DFT results

## C₂F₄ (tetrafluoroethylene) [#14]
rev-vdW-DF2 results
volume: 12.9 Å3/atom

## SrNi₃Ga₂ [#65]
DFT-r2SCAN results
volume: 15.7 Å3/atom

## PbSb4S7 [P-3m1]
HSE06+D3 results
volume: 23.3 Å3/atom

## KBaCu2Te4 [I4mm]
DFT-PBEsol results
volume: 28.1 Å3/atom

## La₃FeO₆ [#36]
DFT-r2SCAN results
volume: 15.8 Å3/atom

## SrMg₃GeN₄ [#8]
DFT-r2SCAN results
volume: 13.1 Å3/atom

## Ca3WO6 [P21/c]
DFT-r2SCAN results
volume: 12.8 Å3/atom
measured: volume 12.91 Å³/atom (diffraction)

## Ca₉Ge₃O₂ [#164]
DFT-r2SCAN results
volume: 23.0 Å3/atom

## Sc6OsTe2 [P-62m]
DFT-r2SCAN results
volume: 22.2 Å3/atom
measured: volume 21.63 Å³/atom (diffraction)

## beta-Mg2P2O7 [C2/m]
DFT-HSE06 results
volume: 10.7 Å3/atom
measured: volume 10.69 Å³/atom (diffraction)

## Ca₂Si₃ [#63]
DFT-r2SCAN results
volume: 21.8 Å3/atom

## Pt₂In₃ [#164]
vdW-DF-cx results
volume: 19.9 Å3/atom

## La2PI2 [P-3m1]
rev-vdW-DF2 results
volume: 34.9 Å3/atom

## InTe₅ [#2]
DFT-r2SCAN results
volume: 40.8 Å3/atom

## La₆ZnSi₂ [#71]
revTPSS results
volume: 29.1 Å3/atom

## Pu₂Si₃ [#69]
DFT-r2SCAN results
volume: 22.1 Å3/atom

## BaTmCo₄O₇ [#1]
r²SCAN+U+rVV10 results
volume: 13.3 Å3/atom

## BaPd₃Sb [#74]
DFT-r2SCAN results
volume: 24.1 Å3/atom

## chalcopyrite magnesium germanium phosphide
r²SCAN+rVV10 results
volume: 21.9 Å3/atom

## defect chalcopyrite ZnGa2Te4 [I-4]
r²SCANh results
volume: 30.7 Å3/atom

## Lu₂NS [#194]
DFT-r2SCAN results
volume: 16.2 Å3/atom

## Ta3MoSe8 [Pm]
optB86b-vdW results
volume: 21.5 Å3/atom

## Y₂AgS [#11], spin-unpolarized
DFT-r2SCAN results
volume: 23.6 Å3/atom

## BiScTe3 [P2/m]
r²SCAN+rVV10 results
volume: 32.7 Å3/atom

## LiNb₂O₅ [#1]
DFT-r2SCAN results
volume: 11.6 Å3/atom

## BaLu₂Te₄ [#62]
r²SCAN+rVV10 results
volume: 33.9 Å3/atom
measured: volume 33.78 Å³/atom (293 K, diffraction)

## K2NiF4-type strontium orthotitanate
DFT-r2SCAN results
volume: 13.6 Å3/atom
measured: volume 13.58 Å³/atom (diffraction)

## Sr₂ZnS₃ [#62]
DFT-r2SCAN results
volume: 23.6 Å3/atom

## BaCdGa₃ [#119]
DFT-r2SCAN results
volume: 23.7 Å3/atom

## CuCdAlS3 [C2221]
DFT-r2SCAN results
volume: 20.5 Å3/atom

## Ag₃Sb [#59]
DFT-r2SCAN results
volume: 19.5 Å3/atom
measured: volume 19.03 Å³/atom (diffraction)

## Ba3Cu4As4 [C2/m]
DFT-r2SCAN results
volume: 23.7 Å3/atom